When unstrained LiBO2 (P21/c) is measured, the optical gap is 7.56 eV (vacuum-UV transmission cutoff). HSE06@PBE predicts that gamma-lithium metaborate (-1% axial strain in the [001] direction) has a calculated band gap of 9.24 eV.